DFT results

Formula, Space group, System, measured, Theory, Volume [Å³ per atom]
triclinic Ca₂AlCrF₁₀, "P1̄, triclinic", at 6 GPa, -, SevenNet-l3i5+D3(BJ) (machine-learned potential), 11.8
FrAgSnCl2F4, C2, +1.6% biaxial strain in the (001) plane, -, r²SCAN, 26.0
YCo3, R-3m, +2.4% uniaxial strain along [0001], unstrained YCo3 (R-3m): volume = 14.77 Å³/atom (diffraction), MACE-MPA-0 (machine-learned potential), 14.8
trigonal SnCd₃STe₃, "P3m1, trigonal", +1.6% biaxial strain in the (11-20) plane, -, MS0, 34.2
rhombohedral CsIF₆, "R3̄, rhombohedral", -, -, r²SCAN, 18.5
rhombohedral ZnCuSi₂O₆, "R3, rhombohedral", -, -, r²SCAN, 8.9
tetragonal Ca₃CuN₂O, "P4/mmm, tetragonal", +1% uniaxial strain along [001], -, LDA, 14.2
orthorhombic MoIr, "Pnma, orthorhombic", -3% uniaxial strain along [001], unstrained MoIr (Pmma): volume = 14.64 Å³/atom (diffraction), GGA-PBEsol, 14.4